| Compound | Space group | Case | Method | Remark | Result | measured |
|---|---|---|---|---|---|---|
| AlInZnSeTe3 | #1 | - | PBEsol | - | hole mass (harmonic mean over directions) 0.251 m_e | - |
| Ni3Ru5 | #229 | - | HISS | - | calculated band gap 0.00 eV | - |
| Ag3PtNb2 | #25 | - | OFR2 | doubtful: it includes the strain energy of another functional's geometry | energy of formation 0.00 eV/atom | - |
| Ga3Pd2RhSc3 | #189 | - | PET-OMAD-S (machine-learned potential) | - | shear modulus (Hill average) 43.39 GPa; Young's modulus (Hill average) 115.4 GPa; elastic constant C11 189.1 GPa; elastic constant C12 95.23 GPa; elastic constant C13 95.30 GPa; elastic constant C33 112.1 GPa | - |
| Mg2CdBr6 | C2/m | - | PBEsol+D3(BJ) | - | calculated smallest direct gap 3.345 eV | - |
| AlRh2W | #123 | -1% biaxial strain in the (100) plane | PBEsol | - | volume 13.7 Å³/atom | - |
| Nb6Pt7 | R-3m | - | r²SCAN | - | energy of formation -0.50 eV/atom | - |
| ReSrF6 | #166 | - | HSE06 | - | calculated band gap 4.09 eV | - |
| BaCa3Ge4O12 | Pm | -3.6% biaxial strain in the (100) plane, other dimensions held | HSE06 | - | calculated band gap 3.85 eV | - |
| ordered Mg0.5Zn0.5S | #115 | +1.5% biaxial strain in the (001) plane | PBEsol | - | energy relative to the unstrained cell 1.905 meV/atom; mean in-plane stress, positive in tension 0.971 GPa | - |
| GaTi3C | #221 | - | LDA | - | volume 13.6 Å³/atom | - |
| Ni2PtGe | #119 | - | MS-PBEl | - | volume 12.4 Å³/atom | - |
| Be3HgSe4 | P-43m | - | r²SCAN | - | energy of formation -0.68 eV/atom | - |
| ScCsH2P2O8 | #14 | +4.5% uniaxial strain along [100] | PBEsol | doubtful: two programs disagree under PBEsol | mean electron mass 3.29 m_e | - |
| Ni5CoSi3 | #38 | - | OFR2 | doubtful: it includes the strain energy of another functional's geometry | energy of formation -0.50 eV/atom | - |
| copper indium ditelluride | #31 | - | HISS | - | calculated band gap 0.73 eV | CuInTe2 (I-42d): band gap = 0.98 eV |
| Pt3Hf2Si4 | #164 | - | AM05 | - | energy of formation -0.62 eV/atom | - |
| PtRhMnMg | #216 | - | LDA | - | density of states within about 0.2 eV of the Fermi level 0.450 states/eV per atom; mean Fermi velocity 2.662 10⁵ m/s; spin polarisation near the Fermi level 53.74 %; largest spin moment on one atom 3.310 μB | - |
| Cu2HPTe4 | #1 | - | PBEsol | - | density of states within about 0.2 eV of the Fermi level 0.094 states/eV per atom | - |
| MoW5Nb | #42 | +2.25% biaxial strain in the (001) plane | r2SCAN+SOC | - | density of states within about 0.2 eV of the Fermi level 0.403 states/eV per atom | - |
| Ga6Mn | #63 | - | r²SCAN | doubtful: it includes the strain energy of another functional's geometry | energy of formation 0.05 eV/atom | - |
| Au5In2Sb2 | P-3m1 | - | MS-B86bl | - | volume 22.2 Å³/atom | - |
| ordered Cd0.25Zn0.75S0.75Se0.25 | #8 | - | PBEsol | - | volume 21.4 Å³/atom | - |
| PtCo | #129 | - | EAM (force field) | - | bulk modulus 218 GPa | - |